Calculated properties

| formula | symmetry | system | theory | remark | result | measured |
|---|---|---|---|---|---|---|
| Cd1 O4 Zn3 | #4 | Cd<sub>i</sub><sup>0</sup> defect, 32-atom cell, μ<sub>i</sub> = μ<sub>i</sub>(pure element) | r2SCAN+rVV10 | - | formation energy E<sub>f</sub> 1.8 eV | - |
| alpha-Ga<sub>2</sub>O<sub>3</sub>(0001) surface | #167 | t<sub>film</sub> = 4.5 Å | HSE06@PBE | - | electron affinity 3.3 eV | Ga2O3 (C2/m): electron affinity = 4 eV (approximate) |
| Ca2 Ge3 Pt1 | #191 | Ba<sub>Ca</sub> defect (next to 8 Ge and 4 Pt), 1 in every 8 substituted | r2SCAN+SOC | - | average DOS within approximately ±0.4 eV of the Fermi level 0.270 states/eV per atom | - |
| NaCl-type KH | - | - | CHGNet 0.3.0 (machine-learned potential) | - | K<sub>0</sub> 25 GPa | bulk modulus = 15.6 GPa (powder, high-pressure X-ray diffraction) |
| Hf2 Ni1 Zr1 | #123 | - | PET-OMat-S (machine-learned potential) | - | G<sub>H</sub> 41.85 GPa; modulus of elasticity (Hill average) 111.9 GPa; C<sub>11</sub> 180.3 GPa; C<sub>12</sub> 74.34 GPa; C<sub>13</sub> 96.36 GPa; C<sub>33</sub> 139.8 GPa | - |
| Mg3 O8 V2(0001) surface | #166 | t<sub>film</sub> = 13.7 Å | LDA+U | doubtful: it includes the strain energy of another functional's geometry | surface energy γ 1.9 J m⁻² | - |
| Mg7 Sc1 | #225 | V<sub>Sc</sub><sup>0</sup> defect, Sc-rich environment, 64 atoms per supercell | MACE-MPA-0 (machine-learned potential) | - | formation energy E<sub>f</sub> 1.1 eV | - |
| Rb2LiRhH6 | P-3m1 | (11-20) surface, 11.8 Å film | r2SCAN+D3(BJ) | - | surface energy γ 0.5 J m⁻² | - |
| Pb1 S1 Se1 Sn1(10-10) surface | #166 | t<sub>film</sub> = 3.6 Å | WC | - | electron affinity 3.8 eV | - |
| Mn1 O6 Sr1 Te1(11-20) surface | #149 | t<sub>film</sub> = 10.2 Å | r2SCAN+rVV10 | - | electron affinity 4.8 eV | - |
| Cr4 Ta1 Ti1 | #216 | Sc<sub>Ti</sub> defect, 1 in every 4 substituted | DFT-PBEsol | - | average DOS within approximately ±0.4 eV of the Fermi level 0.688 states/eV per atom | - |
| Al1 As7 Ga6 | #5 | Al<sub>Ga</sub><sup>0</sup> defect (site 2 of 3), 56-atom cell, μ<sub>i</sub> = μ<sub>i</sub>(pure element) | r2SCAN+SOC | doubtful: it includes the strain energy of another functional's geometry | formation energy E<sub>f</sub> -0.3 eV | - |